1. CsRbSrTe2O8 [R3m, no. 160]: r2SCAN conduction-band effective mass 0.51 m_e
2. In4As2NP [Cm]: N12 mean atomic volume 23.7 A^3/atom
3. 6H-ZnS, under 3 GPa: PBEsol static εr 8.6 [expt.: ZnS (F-43m) at ambient pressure: static permittivity = 8.9 (300 K, oscillator fit to infrared reflectivity)]
4. AuLaO2 [R-3m], on the lattice of AgLaO2: PET-MAD-S 1.6 (machine-learned potential) (remark: without LO-TO splitting) highest Γ-point phonon frequency 602 cm-1